alpha-Mg3Sb2, -0.5% uniaxial strain along [11-20] by DFT-PBEsol (remark: without LO-TO splitting) → highest phonon wavenumber at q = 0 (without LO–TO splitting) 246 cm^-1
CsCl-type MgLa by PET-OMat-S (machine-learned potential) (remark: without LO-TO splitting) → highest phonon wavenumber at q = 0 (without LO–TO splitting) 193 cm^-1
CdHgS2 (P-4m2) by PET-OMAD-S (machine-learned potential) (remark: without LO-TO splitting) → highest phonon wavenumber at q = 0 (without LO–TO splitting) 276 cm^-1
P2 S1 Zr2 (P-3m1) by PET-MAD-S 1.6 (machine-learned potential) (remark: without LO-TO splitting) → highest phonon wavenumber at q = 0 (without LO–TO splitting) 326 cm^-1
3C-SiC (F-43m), at 5 GPa by DFT-PBE (remark: without LO-TO splitting) → highest phonon wavenumber at q = 0 (without LO–TO splitting) 813 cm^-1 [lab value: SiC (3C (zinc blende), F-43m) at ambient pressure: highest zone-centre phonon = 797.5 cm⁻¹ (292 K, FTIR reflectance)]
ordered Cd0.5Zn0.5S (P-4m2), +1.2% biaxial strain in the (001) plane by PBE+D3(BJ) (remark: without LO-TO splitting) → highest phonon wavenumber at q = 0 (without LO–TO splitting) 303 cm^-1
Na1 S2 Y1 (R-3m) by DFT (LDA) (remark: without LO-TO splitting) → highest phonon wavenumber at q = 0 (without LO–TO splitting) 278 cm^-1 [lab value: highest zone-centre phonon = 279 cm⁻¹ (powder, Raman)]
cubic BAs by GFN1-xTB (tight binding) (remark: without LO-TO splitting) → highest phonon wavenumber at q = 0 (without LO–TO splitting) 703 cm^-1 [lab value: highest zone-centre phonon = 698 cm⁻¹ (zinc blende, single crystal, 294 K, Raman spectroscopy)]
Ir2 Pt1 Rh1 (I4/mmm) by DFT-PBEsol (remark: without LO-TO splitting) → highest phonon wavenumber at q = 0 (without LO–TO splitting) 209 cm^-1
Al3 As2 Ga1 Sb2 (P-4m2) by DFT-PBEsol (remark: without LO-TO splitting) → highest phonon wavenumber at q = 0 (without LO–TO splitting) 354 cm^-1
fluorite-type PtAl2 (Fm-3m) by AM05 (remark: without LO-TO splitting) → highest phonon wavenumber at q = 0 (without LO–TO splitting) 305 cm^-1
Ag2 Au1 In1 (P-3m1) by PET-OMAD-S (machine-learned potential) (remark: without LO-TO splitting) → highest phonon wavenumber at q = 0 (without LO–TO splitting) 178 cm^-1
double perovskite Cs2NaYF6 by PET-OMAD-S (machine-learned potential) (remark: without LO-TO splitting) → highest phonon wavenumber at q = 0 (without LO–TO splitting) 466 cm^-1 [lab value: highest zone-centre phonon = 468 cm⁻¹]
AuCu3-type YIn3, +0.5% biaxial strain in the (001) plane by DFT-PBEsol (remark: without LO-TO splitting) → highest phonon wavenumber at q = 0 (without LO–TO splitting) 165 cm^-1
Al1 Ru2 W1 (Fm-3m) by DFT-PBEsol (remark: without LO-TO splitting) → highest phonon wavenumber at q = 0 (without LO–TO splitting) 315 cm^-1
Al5 Mo1 Ta1 Ti1 (P4/mmm) by PET-OMAD-S (machine-learned potential) (remark: without LO-TO splitting) → highest phonon wavenumber at q = 0 (without LO–TO splitting) 334 cm^-1
Cu2 Li1 Zn1 (Fm-3m) by PET-OMAD-S (machine-learned potential) (remark: without LO-TO splitting) → highest phonon wavenumber at q = 0 (without LO–TO splitting) 428 cm^-1
cristobalite-type BPO4 by PET-OMAD-S (machine-learned potential) (remark: without LO-TO splitting) → highest phonon wavenumber at q = 0 (without LO–TO splitting) 1090 cm^-1
wurtzite AlN (P63mc), at 5 GPa by DFT-PBEsol (remark: without LO-TO splitting) → highest phonon wavenumber at q = 0 (without LO–TO splitting) 734 cm^-1 [lab value: AlN (F-43m): highest zone-centre phonon = 646 cm⁻¹ (film, infrared spectroscopic ellipsometry)]
Al1 Ni1 Ru1 (P3m1) by DFT-PBEsol (remark: without LO-TO splitting) → highest phonon wavenumber at q = 0 (without LO–TO splitting) 373 cm^-1
antifluorite Na2Se (Fm-3m) by DFT-PBEsol (remark: without LO-TO splitting) → highest phonon wavenumber at q = 0 (without LO–TO splitting) 177 cm^-1
Al2 Ru1 Ta1 (I4/mmm) by PET-OMAD-S (machine-learned potential) (remark: without LO-TO splitting) → highest phonon wavenumber at q = 0 (without LO–TO splitting) 341 cm^-1
zinc-blende ZnSe (F-43m), -0.8% uniaxial strain along [001] by DFT-PBEsol (remark: without LO-TO splitting) → highest phonon wavenumber at q = 0 (without LO–TO splitting) 212 cm^-1 [lab value: unstrained ZnSe (zinc blende, F-43m): highest zone-centre phonon = 205 cm⁻¹ (powder, 300 K, Raman scattering)]
cubic BaCl2 (Fm-3m) by PET-OMAD-S (machine-learned potential) (remark: without LO-TO splitting) → highest phonon wavenumber at q = 0 (without LO–TO splitting) 158 cm^-1